RuPtNi2Ge4 (Pm), +1.2% biaxial strain in the (001) plane
functional: DFT-PBEsol
volume: 15 Å³/atom

rutile VO2 (P42/mnm)
functional: DFT-PBE
volume: 10 Å³/atom
measured: volume 9.77 Å³/atom (diffraction)

SiGe3C4 (P-43m), -1% uniaxial strain along [001]
functional: DFT-PBEsol
volume: 11 Å³/atom

stannite Cu2HgGeS4 (I-42m), +2.25% (001) biaxial strain
functional: SevenNet-0+D3(BJ) (machine-learned potential)
volume: 20 Å³/atom
measured: unstrained Cu2HgGeS4 (I-42m): volume 19.84 Å³/atom (diffraction)